DFT results

BaPtP2O7 (C2/c)
functional: r²SCAN+rVV10
theoretical band gap: 2.7 eV

half-Heusler ZrCoBi
functional: r2SCAN
formation energy: -0.4 eV/atom

(112)-oriented β-BeI<sub>2</sub> surface
functional: r²SCAN+rVV10
surface energy: 0.2 J/m2

Li<sub>16</sub>Cu<sub>32</sub>GaGe<sub>3</sub>Si<sub>12</sub> (I4mm, no. 107)
functional: r2SCAN
bulk modulus: 107 GPa

Ti<sub>2</sub>Nb<sub>7</sub>O<sub>9</sub> (titanium niobium oxide) (P4/mmm, no. 123), gap: HSE06, wavelength: 310, period: 100, width: 30, height: 150
functional: Meep, on r²SCAN+U
wire grid's extinction ratio at 310 nm: 17.9 dB
wire grid's transmittance at 310 nm: 54 %

La<sub>3</sub>Bi<sub>3</sub>O<sub>11</sub> (lanthanum bismuth oxide) (Pn-3, no. 201)
functional: r2SCAN
formation energy: -2.2 eV/atom

alpha-Al<sub>2</sub>O<sub>3</sub> (R-3c, no. 167)
functional: r2SCAN
density: 3.99 g/cm³
energy above competing phases: -313 meV/atom
cohesive energy: 6.45 eV/atom
expt.: density 4 g/cm³ (corundum, ruby), cohesive energy 731 kcal/mol (corundum)

Ta3B4 (Immm)
functional: r2SCAN
magnetic moment: 0.0 μB/atom

Cu6MnTaS8 (P-4m2)
functional: r2SCAN
density: 4.49 g/cm³
energy above competing phases: 20 meV/atom
cohesive energy: 4.22 eV/atom

Cu<sub>2</sub>CdSiTe<sub>2</sub>S<sub>2</sub> (C2, no. 5)
functional: HSE06
lattice thermal conductivity in its best direction at 300 K by the Boltzmann equation in HSE06: 3.65 W/(m K)

B3O3N (R32)
functional: r²SCAN, quasi-harmonic to first order
mean linear thermal expansion at 300 K by r2SCAN: 9.1 10⁻⁶/K
mean linear thermal expansion from 300 to 1000 K by r2SCAN: 10.9 10⁻⁶/K
mean Grüneisen parameter at 300 K by r2SCAN: 0.47
thermal pressure coefficient at 300 K by r2SCAN: 0.95 MPa/K

LaO(O<sub>3</sub>) (Pmn2<sub>1</sub>, no. 31)
functional: r²SCAN+rVV10
lowest optical vibration: 87 cm⁻¹

KNdTi2O6 (Fm-3m)
functional: r²SCAN+rVV10
formation energy: -3.3 eV/atom

ZrNbAl<sub>6</sub> intermetallic (Fm-3m, no. 225), spin-orbit: if heavy
functional: linear response in r²SCAN
electron-phonon coupling λ: 0.57

RbNbO3 (R3m), no spin
functional: r²SCAN+rVV10
volume: 14 Å³/atom
expt.: RbNbO3 (P-1): volume 17.27 Å³/atom (diffraction)

(001)-oriented IrSbS<sub>3</sub> surface (Pnma, no. 62)
functional: r2SCAN
ionization potential: 4.9 eV

Ca4Tm9H4O8F15 (P21/m)
functional: r2SCAN
volume: 13 Å³/atom

Li<sub>3</sub>Y<sub>3</sub>W<sub>2</sub>O<sub>12</sub> (lithium yttrium tungsten oxide) (Ia-3d, no. 230)
functional: r2SCAN
shear modulus: 79 GPa
Young's modulus: 201 GPa

In4Sn (I4/m)
functional: r²SCAN+rVV10, from the Fermi surface
mean plasma frequency: 9.69 eV

LaMg<sub>5</sub>Sb<sub>9</sub>Se<sub>9</sub>S<sub>11</sub> (Cm, no. 8)
functional: r2SCAN
shear modulus: 12 GPa
Young's modulus: 31 GPa

wurtzite-kesterite Ag<sub>2</sub>ZnSiS<sub>4</sub>
functional: HSE06
theoretical least direct gap: 3.11 eV
expt.: optical gap 3.28 eV (at an unstated temperature, by diffuse reflectance spectroscopy)

(11-1)-oriented α-LaS<sub>2</sub> surface
functional: r²SCAN+rVV10
surface energy: 0.8 J/m2

CsCo<sub>2</sub>S<sub>2</sub> (cesium cobalt sulfide) (I4/mmm, no. 139)
functional: r2SCAN
density: 5.03 g/cm³
energy above competing phases: 46 meV/atom
cohesive energy: 3.93 eV/atom
states at Fermi level: 0.45 per eV per atom

MoO<sub>3</sub>-II
functional: r²SCAN+rVV10
volume: 12 Å³/atom
expt.: MoO3 (Pnma): volume 12.69 Å³/atom (diffraction)